compound	space group	system	functional	remark	result	experiment
tetragonal ZrNi₆Al	P4/mmm	+3% equibiaxial strain in (110)	DFT (PBEsol)	-	average volume per atom 12.2 Å³ per atom	-
Ca3GeO	Imma	on the lattice of Ca3SiO	HSE06 hybrid DFT	-	Γ-point frequency of the computational cell's topmost phonon branch 387.7 cm-1	-
tetragonal Ti₂Ru₃Al	P4/mmm	+2.4% equibiaxial strain in (001)	SevenNet-l3i5 (machine-learned potential)	-	lowest optical phonon frequency at Γ (imaginary shown as negative) 96.96 cm-1	-
CuAuZnGeSe4	I-4	-	DFT (PBEsol)	-	formation energy from the elements -0.25 eV atom⁻¹	-
MoNb5N6	P-62m	-	DFT (PBEsol)	without LO-TO splitting	top zone-centre optical mode 651 cm-1	-
MgCd2Zn2S5	Imm2	-1% biaxial strain in the (001) plane	HSEsol	-	computed minimum vertical band gap 2.705 eV; E_strain 0.939 meV per atom; average in-plane stress (σxx + σyy)/2 (tensile > 0) -0.696 GPa	-
rhombohedral In₂GaAl₂N₅	R3m	-	MACE-MPA-0 (machine-learned potential)	-	average volume per atom 12.8 Å³ per atom	-
rhombohedral Sc₂Co₃Ga	R3̄m	uniaxial strain ε = +0.5% along [11̄00]	r2SCAN meta-GGA	without LO-TO splitting	top zone-centre optical mode 342 cm-1	-
monoclinic CsRbP₂F₈	C2	-	DFT (PBEsol)	-	compression modulus 13 GPa	-
HfTi2SiO8	Cmm2	at 3 GPa	DFT (PBEsol)	-	average volume per atom 10.1 Å³ per atom	-
orthorhombic LiAg₂Cu₂	Cmcm	-	r2SCAN+SOC	doubtful: it includes the strain energy of another functional's geometry	alloy formation enthalpy from the I4/mmm parent compounds Ag₃Cu₂ and Li₃Cu₂ -81.51 meV per atom	-
monoclinic Sn₂HfSiO₈	C2/m	-	r2SCAN meta-GGA	-	⟨d⟩ from the Hf site to its 6 NNs 2.084 Å	-
triclinic AgAuBr₂Cl₂	P1̄	-4.5% equibiaxial strain in (001)	rev-vdW-DF2	-	computed minimum vertical band gap 0.348 eV	-
hexagonal BaNiIn	P6̄m2	-	PET-OMat-S (machine-learned potential)	without LO-TO splitting	top zone-centre optical mode 170 cm-1	-
tetragonal Mn₂Au₃Cu	P4/mmm	-	DFT (PBEsol)	-	formation energy from the elements -0.01 eV atom⁻¹	-
Zr2Ti2CoIrSi4	C222	-	DFT (PBEsol)	-	compression modulus 169 GPa	-
tetragonal RuPt₂AgAl₂	P4̄m2	-	optB86b-vdW	-	D(E) averaged from about 0.2 eV below to about 0.2 eV above EF 0.712 states/eV per atom	-
tetragonal MnCu	P4/mmm	using the MnPd cell parameters	LDA (VWN)	-	computed bandgap energy 0.00 eV	-
wurtzite Si₀.₅Ge₀.₅	-	at 3 GPa	DFT-LDA	-	average volume per atom 20.2 Å³ per atom	-
orthorhombic mercury(II) selenide (HgSe)	Pnma	-	PET-OMAD-S+D3(BJ) (machine-learned potential)	doubtful: it relaxed to a cell whose proportions differ from the given one's by over 8%	average volume per atom 24.8 Å³ per atom	HgSe (F-43m): volume 28.15 Å³/atom (diffraction)
orthorhombic Sc₂S₂Se	Immm	-	HSEsol	-	computed minimum vertical band gap 2.522 eV	-
trigonal NbWSiC₃	P3m1	-	PET-OMat-S (machine-learned potential)	-	lowest optical phonon frequency at Γ (imaginary shown as negative) 62.84 cm-1	-
hexagonal BaPt₂Zn₃	P6/mmm	-	PET-MAD-S 1.6 (machine-learned potential)	-	elastic stiffness constant C44 57.84 GPa; Voigt-Reuss-Hill Poisson ratio ν_VRH 0.304; polycrystalline P-wave velocity 3.769 km s⁻¹; vt (polycrystal) 2.000 km s⁻¹; θD from the mean sound velocity 246.7 K	-
In4SeS5	Cm	-	optB88-vdW	doubtful: it includes the strain energy of another functional's geometry	formation energy from the elements -0.67 eV atom⁻¹	-